* TaSi [Cmcm, no. 63]: DFT-LDA calculated VBM–CBM gap 0.0 eV
* TaSe2 [P-6m2]: r2SCAN+D3(BJ) calculated VBM–CBM gap 0.0 eV [measured: TaSe2 (2H, P63/mmc): band gap 0 eV (a metal, no gap)]
* MgBa4Te5 [R-3m, no. 166]: sX-LDA calculated VBM–CBM gap 1.8 eV
* Hf2ZrSSe5 [P3m1, no. 156], uniaxial strain ε = -0.5% along [11-20]: DFT-LDA calculated VBM–CBM gap 0.3 eV
* Cu4ZrS4 [I-42m]: HSE12s calculated VBM–CBM gap 3.0 eV
* TaMn4Ru [F-43m], -2% biaxial strain in the (111) plane: HSE calculated VBM–CBM gap 0.0 eV
* AuPd2RhMg4 [R-3m, no. 166], uniaxial strain ε = +1% along [0001]: HSE calculated VBM–CBM gap 0.0 eV
* Ga2InP2Sb [Cm, no. 8]: DD-r2SCANH calculated VBM–CBM gap 1.2 eV
* TlAsSe2 [R3m, no. 160], in the unit cell of TlAsTe2: LC-ωPBE+SOC calculated VBM–CBM gap 4.7 eV
* CsCl-type AlPd, +3.38% shear, axes [110] and [001]: HSEsol calculated VBM–CBM gap 0.0 eV
* LiTiPdIn [F-43m]: HSE calculated VBM–CBM gap 0.8 eV
* Mo3V3Ge2Si [P-62m, no. 189], in the unit cell of Ti3Mo3Ge2Si: r²SCAN calculated VBM–CBM gap 0.0 eV
* Pd3V [P4/mmm, no. 123]: HSE calculated VBM–CBM gap 0.0 eV
* Ag3LiCs2F6 [C2, no. 5]: HSE calculated VBM–CBM gap 3.2 eV
* Sr2Ag2AsPO8 [Amm2]: DD-RSH-CAM+SOC calculated VBM–CBM gap 5.4 eV
* ScF3 [Pm-3m]: HSE calculated VBM–CBM gap 8.8 eV
* chalcopyrite ZnGeP2 [I-42d]: HSEsol+SOC calculated VBM–CBM gap 1.8 eV [measured: band gap 2.2 eV (chalcopyrite, 0 K, direct)]
* InAu2Cu [P4/mmm, no. 123]: DFT-LDA calculated VBM–CBM gap 0.0 eV
* LaCaNO [R3m, no. 160], in the unit cell of SrLaNO: mBJ calculated VBM–CBM gap 3.0 eV
* AuNCO [Cmcm]: HSEsol calculated VBM–CBM gap 2.1 eV
* tantalum arsenide (TaAs) [I41md, no. 109], +3% shear, axes [001] and [110]: GGA-PBEsol calculated VBM–CBM gap 0.0 eV
* SnGaCo [F-43m, no. 216]: vdW-DF3-opt1 calculated VBM–CBM gap 0.0 eV
* AlGa2AuBa [I-4m2, no. 119]: r²SCAN calculated VBM–CBM gap 0.0 eV
* Ag2CsBr3 [Immm, no. 71]: MS1 calculated VBM–CBM gap 1.9 eV
* cinnabar (HgS) [P3221], +1.5% uniaxial strain along [0001]: GW (G₀W₀@HSE06) calculated VBM–CBM gap 2.6 eV [measured: unstrained HgS (P3221): band gap 2.0 eV]
* Zn3Au [Pm-3m, no. 221]: HISS calculated VBM–CBM gap 0.0 eV [measured: Zn3Au (primitive cubic, Pm-3n): band gap 0 eV (a metal, no gap)]
* ordered Mg0.75Zn0.25S [R3m, no. 160]: MS1 calculated VBM–CBM gap 3.3 eV
* Li5LaF8 [I-4m2, no. 119]: HSE calculated VBM–CBM gap 9.6 eV
* MgZnHfTiN4 [P2/m], +1.2% biaxial strain in the (001) plane: HSE calculated VBM–CBM gap 1.8 eV
* AlNaSeS [C2, no. 5]: MVS calculated VBM–CBM gap 4.3 eV
* PbMnAg2S4 [I-42m, no. 121]: HSE (remark: doubtful: it relaxed to a cell whose proportions differ from the given one's by over 8%) calculated VBM–CBM gap 0.4 eV
* MoZrSi6 [P4/mmm, no. 123], in the unit cell of ZrMoAl6: r²SCAN calculated VBM–CBM gap 0.0 eV